1. Mn2PtNi9 [P-3m1]: optB88-vdW net moment 1.01 μB per atom
2. YNi [Pm-3m], cell parameters taken from YPt: PBEsol net moment 0.00 μB per atom
3. CrRu2Pb [R-3m], cell parameters taken from CrRu2Sn: WC net moment 0.00 μB per atom
4. CuSeO3 [P-1], P = 8 GPa: LDA (remark: not the ground state) net moment 0.20 μB per atom [lab value: CuSeO3 (Pnma) at ambient pressure: saturation moment per atom = 0.14 μB (powder, magnetometry)]